Calculated properties

According to r²SCAN+U, V2F5 (P-1) has a volume per atom of 12 Å³ per atom. According to DFT-r2SCAN, CuSrGeSi2 (I4mm) has a magnetic moment of 0.0 μB/atom. According to r²SCAN+rVV10, NbS2Cl2 (C2/m) has a mass per unit volume of 3.50 g/cm^3, a signed distance to the hull of all other phases (positive above) of -52 meV atom⁻¹ and an energy of cohesion of 4.39 eV atom⁻¹. In experiments on NbS2Cl2 (C2/m), the density is 3.45 g/cm³ (monoclinic, X-ray density). According to DFT-PBE, TiNiSi-type NiMnSi has a mass per unit volume of 6.55 g/cm^3, a signed distance to the hull of all other phases (positive above) of -24 meV atom⁻¹, an energy of cohesion of 4.88 eV atom⁻¹ and a D(E_F) of 0.41 per eV per atom. At the HSEsol level, rhombohedral TaBiBa2O6 shows a computed lowest direct bandgap of 3.50 eV, a computed E_gap with SO coupling of 2.90 eV, a mass per unit volume of 8.25 g/cm^3 and a signed distance to the hull of all other phases (positive above) of 14 meV atom⁻¹. As measured, TaBiBa2O6 (R-3) has a band gap of 3.2 eV (film, 40 nm, optical absorption). At the DFT-r2SCAN level, ScLi3Br6 (C2/m) shows a volume per atom of 25 Å³ per atom. According to DFT-HSE06, ZnTl2F4 (I4/mmm) has a computed lowest direct bandgap of 4.93 eV, a mass per unit volume of 7.42 g/cm^3 and a signed distance to the hull of all other phases (positive above) of -5 meV atom⁻¹. According to DFT-r2SCAN, Be2CuPd (P4/mmm) (NSP calculation) has a volume per atom of 10 Å³ per atom. At the DFT-r2SCAN level, Ir3OsHf4 (Im-3m) shows a volume per atom of 17 Å³ per atom. At the r²SCAN+rVV10 level, bertrandite (Be4Si2O9H2) shows a mass per unit volume of 2.66 g/cm^3, a signed distance to the hull of all other phases (positive above) of -5 meV atom⁻¹ and an energy of cohesion of 5.97 eV atom⁻¹. When it is measured, the density is 2.6 g/cm³ (bertrandite). At the r²SCAN+U level, NiCrB2O6 (P1) shows a formation energy from the elements of -2.1 eV atom⁻¹. At the DFT-r2SCAN level, NpF4 (C2) shows a mass per unit volume of 6.68 g/cm^3, a signed distance to the hull of all other phases (positive above) of 95 meV atom⁻¹ and an energy of cohesion of 5.48 eV atom⁻¹. In the lab, NpF4 (monoclinic, ZrF4 type, C2/c) shows a density of 6.8 g/cm³.